DFT results

| compound | space group | system | functional | calculated electronic band gap [eV] | measured |
|---|---|---|---|---|---|
| WMoS₂Te₂ | Cm, No. 8 | isolated sheet, 1 monolayer | HSE06@PBE | 1.71 | - |
| copper gallium aluminum oxide (Cu₂GaAlO₄) | P3̄m1, No. 164 | (101̄0) face, 7.6 Å thick | r²SCAN | 1.16 | bulk CuAl0.5Ga0.5O2 (alloy, R-3m): band gap 2.84 eV (optical absorption) |